First-principles data

Within r²SCAN, KMnSe2 in I-4m2 (remark: without LO-TO splitting) is found to have a highest zone-center phonon of 256 cm⁻¹.
Within SevenNet-l3i5+D3(BJ) (machine-learned potential), KSnFI2 in P21/m (-3% biaxial strain in the (001) plane) (remark: without LO-TO splitting) is found to have a highest zone-center phonon of 329 cm⁻¹.
Within PET-OMat-S (machine-learned potential), MoCoRh5In in Pmmm (remark: without LO-TO splitting) is found to have a highest zone-center phonon of 238 cm⁻¹.
Within HISS, TaNbAl6 in P4/mmm (on the lattice of TaNbW6) (remark: without LO-TO splitting) is found to have a highest zone-center phonon of 283 cm⁻¹.
Within r²SCAN, HfRu2B2 in I4/mmm (at 12 GPa) (remark: without LO-TO splitting) is found to have a highest zone-center phonon of 614 cm⁻¹.
W2Cr3Si in Amm2 was studied in r²SCAN (remark: without LO-TO splitting), where its highest zone-center phonon equals 364 cm⁻¹.
Within HSE, Cd3PbSe4 in Pmmm (remark: without LO-TO splitting) is found to have a highest zone-center phonon of 165 cm⁻¹.
Within r²SCAN, BaPtAu4 in Cmmm (remark: without LO-TO splitting) is found to have a highest zone-center phonon of 174 cm⁻¹.
Within PET-OMAD-S (machine-learned potential), TaVN2 in P321 (remark: without LO-TO splitting) is found to have a highest zone-center phonon of 776 cm⁻¹.
Within GGA-PBEsol, ZrRu2Zn in P4/mmm (remark: without LO-TO splitting) is found to have a highest zone-center phonon of 239 cm⁻¹.
Within r²SCAN, NiSi in Pmmn (remark: without LO-TO splitting) is found to have a highest zone-center phonon of 421 cm⁻¹. When NiSi (Pnma) is measured, the highest zone-centre phonon is 398 cm⁻¹ (film, Raman scattering at room temperature).
Within r²SCAN+D3(BJ), GeSbSe3 in R-3 (remark: without LO-TO splitting) is found to have a highest zone-center phonon of 324 cm⁻¹.
RbZnAs in P-6m2 was studied in LDA (remark: without LO-TO splitting), where its highest zone-center phonon equals 250 cm⁻¹.
Within GGA-PBEsol, SnPbGe3Si3 in Pm (-0.8% biaxial strain in the (001) plane) (remark: without LO-TO splitting) is found to have a highest zone-center phonon of 357 cm⁻¹.
Within PET-OMat-S+D3(BJ) (machine-learned potential), AgSnSb in F-43m (+2.25% uniaxial strain along [001]) (remark: without LO-TO splitting) is found to have a highest zone-center phonon of 117 cm⁻¹.
Within r²SCAN, Au3Cd2 in I4/mmm (remark: without LO-TO splitting) is found to have a highest zone-center phonon of 133 cm⁻¹.
Within SevenNet-0 (machine-learned potential), RbNaZnS2 in C2/c (remark: without LO-TO splitting) is found to have a highest zone-center phonon of 287 cm⁻¹.
BaCaAu2P2 in P-3m1 was studied in PET-MAD-S 1.6 (machine-learned potential) (remark: without LO-TO splitting), where its highest zone-center phonon equals 201 cm⁻¹.
ScSbNi2O6 in R3 (-1.5% biaxial strain in the (11-20) plane) was studied in GGA-PBEsol (remark: not the ground state; without LO-TO splitting), where its highest zone-center phonon equals 677 cm⁻¹. Experimentally, unstrained ScSbNi2O6 (R3) has a highest zone-centre phonon of 723 cm⁻¹ (polycrystal, unpolarised Raman).
IrAg2CuAl4 in P3m1 was studied in GGA-PBEsol (remark: without LO-TO splitting), where its highest zone-center phonon equals 378 cm⁻¹.
Within GGA-PBEsol, InGa3As2Sb2 in R3m (on the lattice of InAl3As2Sb2) (remark: without LO-TO splitting) is found to have a highest zone-center phonon of 247 cm⁻¹.
CaGa2Se4 in P-42m was studied in HISS (remark: without LO-TO splitting), where its highest zone-center phonon equals 292 cm⁻¹.
Within r²SCAN, AgCuCdSiTe4 in I-4 (+2% biaxial strain in the (110) plane, other dimensions held) (remark: without LO-TO splitting) is found to have a highest zone-center phonon of 330 cm⁻¹.
Within GGA-PBEsol, Zn2SiO4 in I-42d (remark: without LO-TO splitting) is found to have a highest zone-center phonon of 909 cm⁻¹.
Within GGA-PBEsol, BeO2 in Pa-3 (-1% biaxial strain in the (001) plane) (remark: without LO-TO splitting) is found to have a highest zone-center phonon of 950 cm⁻¹.
Sn3GeSi6 in R3m was studied in GGA-PBEsol (remark: without LO-TO splitting), where its highest zone-center phonon equals 453 cm⁻¹.
Within GGA-PBEsol, ZrNiCuAl in P-6m2 (remark: without LO-TO splitting) is found to have a highest zone-center phonon of 342 cm⁻¹.
Au2CdGeSe2Te2 in Fmm2 was studied in GGA-PBEsol (remark: without LO-TO splitting), where its highest zone-center phonon equals 221 cm⁻¹.
Ga2Te5 in I4/m (+2.25% uniaxial strain along [100]) was studied in LDA (remark: without LO-TO splitting), where its highest zone-center phonon equals 231 cm⁻¹.
SnGe in C2/m (at 8 GPa) was studied in GGA-PBEsol (remark: without LO-TO splitting), where its highest zone-center phonon equals 307 cm⁻¹.
Within GGA-PBEsol, LuAlO3 in P2_1/m (remark: without LO-TO splitting) is found to have a highest zone-center phonon of 781 cm⁻¹.
Within GGA-PBEsol, La2Ag3AuSi4 in C222 (at 4.5 GPa) (remark: without LO-TO splitting) is found to have a highest zone-center phonon of 456 cm⁻¹.